LuScTa2O8 (P2, No. 3) was studied in LDA, where its E_f equals -3.57 eV/atom.
Within LDA, RbNaTeCl6 (P312) is found to have a calculated smallest valence-to-conduction band gap at the same k-point of 3.121 eV.
CuAl2-type Zr2Ni was studied in LDA, where its atomic volume equals 17.2 Å³ per atom. In experiments on Zr2Ni (I4/mcm), the volume is 18.32 Å³/atom (diffraction).
Within SCAN+rVV10, Hf4WCr (P4/mmm) is found to have a magnetization M of 0.49 μB per atom.
Within PET-OMAD-S (machine-learned potential), Cd3Pt4In (I4/mmm) is found to have a minimum optical phonon frequency ω_min at the Γ point (imaginary modes negative) of 68.40 cm⁻¹.
gamma′-Ni3Al (Pm-3m, No. 221) (+3.6% biaxial strain in the (110) plane) was studied in HSE06 (remark: without LO-TO splitting), where its highest Γ-point phonon frequency equals 327 cm⁻¹.
SrPtSe6 (P-1) was studied in PBEsol, where its v_t (polycrystal) equals 1.444 km s⁻¹ and its Θ_D (elastic) equals 154.8 K.
SrCa2LaRh (P4/mmm, No. 123) was studied in r2SCAN+rVV10, where its atomic volume equals 36.5 Å³ per atom.
Within r2SCAN, HfNb2Si2C5 (R3m, No. 160) is found to have an atomic volume of 13.0 Å³ per atom.
cotunnite (PbCl2) (Pnma) (at 4 GPa) was studied in r2SCAN, where its VRH shear modulus G equals 16.76 GPa, its Young's modulus (Voigt–Reuss–Hill average) equals 45.52 GPa, its Poisson's ratio from the Hill-averaged bulk and shear moduli equals 0.358, its speed of sound (longitudinal, polycrystalline) equals 3.443 km s⁻¹ and its v_t (polycrystal) equals 1.618 km s⁻¹. In the lab, PbCl2 (orthorhombic, Pnma) at ambient pressure shows a shear modulus of 10.24 GPa (298 K, Hill average of single-crystal constants, Brillouin scattering elastic constants), a Poisson's ratio of 0.342 (298 K, Hill average of single-crystal constants, Brillouin scattering elastic constants), a longitudinal speed of sound of 2.698 km/s (298 K, isotropic Hill average from single-crystal constants, Brillouin scattering elastic constants) and a transverse speed of sound of 1.323 km/s (single crystal, 298 K, isotropic Hill average from single-crystal elastic constants, Brillouin scattering).
Within r2SCAN+D3(BJ)-ATM, ordered Y2NBr2.5Cl0.5 (Cm, No. 8) is found to have a conduction-band effective mass of 1.15 mₑ.
AuPbBi (F-43m, No. 216) was studied in MACE-MPA-0 (machine-learned potential), where its bulk modulus B equals 51 GPa.
ZrPd2In (Fm-3m, No. 225) was studied in PET-OMAD-S (machine-learned potential), where its VRH shear modulus G equals 36.25 GPa, its Young's modulus (Voigt–Reuss–Hill average) equals 100.2 GPa, its c11 equals 161.4 GPa, its c12 equals 132.4 GPa, its c44 equals 65.88 GPa and its Poisson's ratio from the Hill-averaged bulk and shear moduli equals 0.382.
Within SevenNet-l3i5 (machine-learned potential), In6SbPTe4 (C2/m, No. 12) is found to have an E_f of -0.21 eV/atom.
Co2VSi3 (P-4m2, No. 115) was studied in r2SCAN+rVV10, where its electronic DOS in a window of about ±0.4 eV centered on the Fermi energy equals 0.430 states/eV per atom.
Within rVV10, Au2N2C2SO (Pm) is found to have a VRH shear modulus G of 5.09 GPa, a Young's modulus (Voigt–Reuss–Hill average) of 13.88 GPa and a Poisson's ratio from the Hill-averaged bulk and shear moduli of 0.364.
Within PBEsol, HIrS2 (P3m1, No. 156) is found to have a bulk modulus B of 49 GPa.
AlB2-type CrB2 was studied in MACE-MPA-0 (machine-learned potential), where its minimum optical phonon frequency ω_min at the Γ point (imaginary modes negative) equals 372.7 cm⁻¹.
Within PBEsol, LiCdSeCl (R3m, No. 160) is found to have a VRH shear modulus G of 10.28 GPa, a Young's modulus (Voigt–Reuss–Hill average) of 27.75 GPa, a c11 of 56.58 GPa, a c12 of 29.65 GPa and a c13 of 18.61 GPa.
Within PBEsol, ordered Ba0.5Sr0.5MgZn2Ge2 (C2/m, No. 12) is found to have an electronic DOS in a window of about ±0.4 eV centered on the Fermi energy of 0.233 states/eV per atom, a highest Γ-point phonon frequency of the simulation cell of 235.7 cm⁻¹ and a mixing energy relative to SrMgZn2Ge2 and BaMgZn2Ge2 in the P-3m1 structure of 3.480 meV per atom.
Within HSE06, PdAgZn2 (Fm-3m, No. 225) is found to have an electronic DOS in a window of about ±0.2 eV centered on the Fermi energy of 0.263 states/eV per atom, a mean Fermi speed of 13.53 10⁵ m/s, a VRH shear modulus G of 30.33 GPa, a Young's modulus (Voigt–Reuss–Hill average) of 83.81 GPa, a c11 of 128.4 GPa and a c12 of 112.9 GPa.
Zn2SiO4 (I-42m, No. 121) was studied in PBEsol, where its calculated smallest valence-to-conduction band gap at the same k-point equals 3.155 eV. Experimentally, Zn2SiO4 (willemite, R-3) has a band gap of 5.4 eV.
Within HSE03, Sn2PbGeSe8 (P2/m, No. 10) is found to have a calculated energy band gap of 0.00 eV.
Within SG4, ordered In0.5Ga0.5As0.75Sb0.25 (P3m1, No. 156) (remark: without LO-TO splitting) is found to have a highest Γ-point phonon frequency of 246 cm⁻¹.